DFT results

crystal & symmetry & functional & volume [Å³/atom] & experiment \\
\hline
Ti$_2$Si & I4/mcm, No. 140 & DFT (LDA) & 14.7 & - \\
Hf$_2$Te$_3$ & R-3, No. 148 & r²SCAN+rVV10 & 27.6 & - \\
Cu(CO)(HSO4) & P21/c & r²SCAN+rVV10 & 12.6 & volume = 14.00 Å³/atom (diffraction) \\
NiZn4 & I4/m & DFT (r2SCAN) & 12.8 & - \\
Ga32Al15SbO72 & P3 & DFT (r2SCAN) & 9.4 & - \\
Th$_2$CI$_3$ & Pbcn, No. 60 & r²SCAN+D4 & 36.0 & - \\
Fe$_4$YP$_2$ & P4$_2$/mnm, No. 136 & DFT (r2SCAN) & 13.9 & - \\
ErRh4Ge6 & I-42m & DFT (r2SCAN) & 17.4 & - \\
NaCsSe & P4/nmm, No. 129 & DFT (r2SCAN) & 33.7 & volume = 33.56 Å³/atom (diffraction) \\
Ti3Co5B2 & P4/mbm & DFT (r2SCAN) & 10.8 & volume = 10.95 Å³/atom (diffraction) \\
PbFCl-type lanthanum fluoride selenide & - & DFT (r2SCAN) & 20.6 & - \\
Rh$_3$Pr$_3$Li & Cmcm, No. 63 & DFT (r2SCAN) & 22.0 & - \\
HfIn$_2$F$_6$ & P-3m1, No. 164 & DFT (r2SCAN) & 21.1 & - \\
IrVO5 & C2/c & DFT (r2SCAN) & 13.1 & - \\
Cu2MgSiSe2S2 & Pmn21 & r²SCAN+rVV10 & 20.0 & - \\
GaSmTe$_2$ & R-3m, No. 166 & DFT (r2SCAN) & 32.3 & - \\
O3-NaScO2 & R-3m & DFT (r2SCAN) & 11.6 & volume = 11.77 Å³/atom (diffraction) \\
Rh$_2$Ba$_5$ & C2/c, No. 15 & DFT (r2SCAN) & 39.1 & - \\
ScCuBaSe$_3$ & Cmcm, No. 63 & r²SCAN+rVV10 & 23.8 & - \\
Sb2AsS2 & C2/m & r²SCAN+D4 & 24.7 & volume = 24.04 Å³/atom (diffraction) \\
ZnCa$_2$N & Cmcm, No. 63 & DFT (r2SCAN) & 20.3 & - \\
Hf$_5$N$_4$ & R-3m, No. 166 & DFT (r2SCAN) & 12.9 & - \\
Sn$_{16}$Zn$_{15}$FeSb$_{16}$As$_{16}$ & P1, No. 1 & r²SCAN+rVV10 & 27.9 & - \\
AcIr2In2 & P4/nmm & DFT (r2SCAN) & 22.9 & - \\